{"compound": "ScTiRu2", "space_group": "Fm-3m", "system": "(111) surface, ending in Sc over Ru", "method": "r²SCAN", "electron work function [eV]": 3.0}
{"compound": "Cu2MgSiSe1.5S2.5", "space_group": "Pmn2_1", "system": "configurationally random alloy", "method": "r²SCAN", "cell volume per atom [A^3/atom]": 20}
{"compound": "monoclinic RbBS3", "space_group": "P2_1/c", "system": "V_S center, site 4e, (x, y, z) = (0.31, 0.6, 0.35), μ limit with the lowest defect E_form", "method": "r²SCAN with HSE06 band edges", "remark": "further charges may be stable", "formation energy E_f of the defect with charge 0 for a Fermi level at the top of the valence band [eV]": 0.41}
{"compound": "ZrW2O8", "space_group": "P213", "method": "r²SCAN", "calculated minimum vertical gap between the valence and conduction bands [eV]": 4.24, "calculated band gap with SOC [eV]": 4.12, "measured": "band gap = 4.0 eV (powder), optical gap = 4.0 eV (at an unstated temperature)"}
{"compound": "orthorhombic LaZn2Al intermetallic", "space_group": "Cmcm", "system": "(010)-oriented surface, top layer La, then 2 Zn", "method": "r²SCAN", "specific surface energy [J m⁻²]": 1.1}
{"compound": "normal spinel Mg2TiO4", "space_group": "Fd-3m", "system": "Li_Mg center", "method": "r²SCAN with HSE06 band edges", "remark": "further charges may be stable", "number of singly occupied orbitals in the 0 charge state": 1, "number of singly occupied orbitals in the -1 charge state": 0.00}
{"compound": "m-ZrO2", "system": "V_Zr–Cl_O", "method": "HSE06", "remark": "Cl_O–v_Zr can rearrange into a lower defect; the host may rearrange around v_Zr(-2); v_Zr can rearrange into a lower defect", "association energy (Cl_O^{+} + V_Zr^{2-} ⇌ (Cl_O-V_Zr)^{-}, > 0 is attractive) [eV]": 3.16}
{"compound": "rocksalt CaO", "space_group": "Fm-3m", "system": "(210)-oriented surface, top layer CaO, then CaO, from the bulk band edges", "method": "HSE06", "IP [eV]": 5.0}
{"compound": "cubic GaAl3As4 (gallium aluminum arsenide)", "space_group": "P-43m", "system": "single Al ↔ Ga site swap, charge: 0", "method": "r²SCAN", "formation energy of a close antisite pair [eV]": -0.01}
{"compound": "beta-Ga2O3", "system": "S_O–Hf_Ga", "method": "HSE06", "remark": "Hf_Ga–S_O(+5) may not be converged; the host may rearrange around Hf_Ga–S_O(+5)", "μ_spin(q = +5) [μ_B]": 0}
{"compound": "rhombohedral SiAsTe3", "space_group": "R-3", "system": "Br_Te center, growth conditions most conducive to defect formation", "method": "r²SCAN+rVV10 with HSE06 band edges", "remark": "further charges may be stable", "formation energy E_f of the defect with charge +1 for a Fermi level at the top of the valence band [eV]": 0.28, "formation energy E_f of the defect with charge -1 for a Fermi level at the top of the valence band [eV]": 1.70, "formation energy E_f of the defect with charge -3 for a Fermi level at the top of the valence band [eV]": 2.38}
{"compound": "rhombohedral Sc2(CN2)3", "space_group": "R-3c", "system": "Mn_Sc center", "method": "r²SCAN with HSE06 band edges", "E(+/0) - E_VBM [eV]": 1.53, "E_CBM - E(+/0) [eV]": 3.14, "E(0/-) - E_VBM [eV]": 2.08, "E_CBM - E(0/-) [eV]": 2.59}
{"compound": "orthorhombic Sr6Fe(CN2)2N3", "space_group": "P2_12_12", "system": "(010)-oriented surface, top layer half a plane of N, then C, N, Sr, Sr, SrN, FeN, SrN, Sr, Sr, N, C, 2 N and C", "method": "r²SCAN", "specific surface energy [J m⁻²]": 0.7}
{"compound": "monoclinic Sr2VN3 (strontium vanadium nitride)", "space_group": "C2/c", "system": "(010)-oriented surface, top layer 2 Sr, then 2 N, from the bulk band edges", "method": "r²SCAN", "electron affinity (EA) [eV]": 0.5}
{"compound": "Ca4As3", "space_group": "Pbam", "system": "Ge on As's site, site 4f at 0 0.5 0.12", "method": "r²SCAN+rVV10 with HSE06 band edges", "remark": "further charges may be stable", "number of singly occupied orbitals in the 0 charge state": 1, "number of singly occupied orbitals in the -1 charge state": 0.00}
{"compound": "Mg3PtO2(BO3)2", "space_group": "C2/m", "system": "(111) surface, ending in O over half a plane of Mg2B2, 2 O, O and MgPt, from the bulk band edges", "method": "r²SCAN", "IP [eV]": 6.9}
{"compound": "chalcopyrite CuAlSe2", "space_group": "I-42d", "system": "V_Cu center, growth conditions most conducive to defect formation", "method": "r²SCAN with HSE06 band edges", "E_form (E_F at midgap) [eV]": -0.51}
{"compound": "trigonal ZnMnSnF6 (zinc manganese tin fluoride)", "space_group": "P-31c", "system": "(10-10)-oriented surface, top layer Zn (out of ZnMn), then half a plane of F, half a plane of F, Mn (out of ZnMn) and Sn2F4, from the bulk band edges", "method": "HSE06", "IP [eV]": 6.8}
{"compound": "ZnSnBi2", "space_group": "I-42d", "system": "(110) surface, ending in Bi over ZnSn", "method": "r²SCAN+rVV10", "specific surface energy [J m⁻²]": 0.5}
{"compound": "monoclinic SrSn(PO4)2", "space_group": "C2/c", "system": "O_i center", "method": "HSE06", "E(-/2-) - E_VBM [eV]": 4.02, "E_CBM - E(-/2-) [eV]": 1.81}
{"compound": "orthorhombic LiSi2N3", "space_group": "Cmc2_1", "system": "Li_i center, growth conditions most conducive to defect formation", "method": "r²SCAN with HSE06 band edges", "remark": "further charges may be stable", "E_form (E_F at midgap) [eV]": 1.54}
{"compound": "orthorhombic ErIrSi (erbium iridium silicide)", "space_group": "Pnma", "system": "(001)-oriented surface, top layer Er, then Si", "method": "r²SCAN", "electron work function [eV]": 2.7}
{"compound": "orthorhombic Ca3Au intermetallic", "space_group": "Pnma", "system": "(100)-oriented surface, top layer Ca, then Au", "method": "r²SCAN", "specific surface energy [J m⁻²]": 0.7}
{"compound": "orthorhombic Ba2YCu4O8 (barium yttrium copper oxide)", "space_group": "Cmmm", "system": "(110)-oriented surface, top layer CuO, then O", "method": "r²SCAN", "half the trace of the surface stress tensor (tensile positive) [N/m]": 2.4}
{"compound": "rocksalt YN", "space_group": "Fm-3m", "system": "(110)-oriented surface, top layer YN, then YN, from the bulk band edges", "method": "r²SCAN", "electron affinity (EA) [eV]": 2.6}
{"compound": "orthorhombic SrCa3Sn2 intermetallic", "space_group": "Pmc2_1", "system": "(010)-oriented surface, top layer Sr, then Sn", "method": "r²SCAN", "surface relaxation Δz of the outer Sr atoms (relative to the slab center, outward positive) [Å]": -0.15}
{"compound": "Bi12SnO20", "space_group": "I23", "method": "r²SCAN", "formation enthalpy [eV/atom]": -1.3}
{"compound": "orthorhombic Hf3C2N", "space_group": "Immm", "system": "(011)-oriented surface, top layer half a plane of N, then Hf", "method": "r²SCAN", "surface relaxation Δz of the outer N atoms (relative to the slab center, outward positive) [Å]": -0.21}
{"compound": "monoclinic Be2Ge2AsP3", "space_group": "C2", "system": "(001)-oriented surface, top layer half a plane of As, then Be, from the bulk band edges", "method": "r²SCAN", "electron affinity (EA) [eV]": 3.8}
{"compound": "CaNb2O4", "space_group": "Pbcm", "system": "(110) surface, ending in 2 Nb over 4 O and Ca", "method": "r²SCAN", "surface relaxation Δz of the outer Nb atoms (relative to the slab center, outward positive) [Å]": -0.01}
{"compound": "2H-WS2", "system": "Ga_W center", "method": "r²SCAN+rVV10 with HSE06 band edges", "remark": "further charges may be stable", "ZPL of the conduction-band-to-defect transition (initial charge state 0) [eV]": 1.08, "relaxation energy E_rel (electron capture, initial charge 0) [eV]": 0.07, "emission peak energy for radiative electron capture in charge state 0 [eV]": 1.01, "emission FWHM at 300 K for electron capture in charge state 0 [eV]": 0.14}
{"compound": "triclinic Ba3Si2B6O16", "space_group": "P-1", "system": "V_Ba^{0} center, 1a site (0, 0, 0), Ba-rich conditions", "method": "r²SCAN", "formation enthalpy [eV]": 10.8}